First-principles data

tantalum niobium carbide TaNbC2 (space group P-6), ε_biax = -3% in the (10-10) plane
functional: PBEsol
mean atomic volume: 11.7 A^3/atom

cubic strontium magnesium molybdenum oxide
functional: r²SCAN
calculated bandgap: 2.36 eV
experiment: Sr2MgMoO6 (I4/m): band gap = 2.7 eV (powder, diffuse reflectance)

NbMoN2 (space group Pmm2)
functional: PBEsol
density of electronic states g(E) within roughly 0.2 eV on either side of the Fermi level: 0.385 states/eV per atom
average Fermi velocity: 4.685 10⁵ m/s
shear modulus (VRH average): 208.3 GPa
VRH-averaged elastic modulus E: 523.5 GPa
Poisson's ratio νH in the Hill approximation: 0.257
longitudinal wave speed cL in a polycrystal: 8.514 km/s

CuAu-ordered copper indium selenide
functional: PBEsol+D3
lowest zone-center optical phonon frequency (negative if imaginary): 45.58 cm^-1

CsAgO (space group I4/mmm)
functional: PBEsol
mean atomic volume: 26.3 A^3/atom
experiment: volume = 26.96 Å³/atom (diffraction)

CsGaSeTe (space group Fmmm)
functional: RPBE
remark: doubtful: it includes the strain energy of another functional's geometry
ΔEf: -0.78 eV atom⁻¹

ferroelectric lithium metaniobate (space group R3c), [1-100]–[0001] shear strain: +2.25%
functional: PBE
E_strain: 0.797 meV per atom
shear stress σs: 1.046 GPa
harmonic average of the effective mass of holes over crystal directions: 2.323 m0

SnMoTe4 (space group P2/m)
functional: PBEsol
density of electronic states g(E) within roughly 0.2 eV on either side of the Fermi level: 0.656 states/eV per atom

cubic trisilicon tetranitride, ε_biax = -1.2% in the (001) plane
functional: PBEsol
theoretical density: 4.071 g/cc
mean distance to the closest neighbouring atom: 1.794 Å
min. N–1NN distance: 1.767 Å
distance from nitrogen to the furthest atom in its first coordination sphere: 1.889 Å
εzz (z normal to the (001) plane): 0.873 %
experiment: unstrained Si3N4 (γ, Fd-3m): density = 4 g/cm³

LaPrCF (space group R3m)
functional: rSCAN
total density of states (TDOS) at EF: 0.439 states/eV per atom
average Fermi velocity: 4.557 10⁵ m/s
spin polarisation near the Fermi level: 19.30 %
largest local spin magnetic moment μ_spin: 1.870 μB

BaSrMn2O5 (space group Pmc21), no spin
functional: PBE
mean atomic volume: 13.0 A^3/atom

VMoSeTe3, sheet
functional: LDA
density of electronic states g(E) within roughly 0.2 eV on either side of the Fermi level: 0.835 states/eV per atom
largest local spin magnetic moment μ_spin: 0.000 μB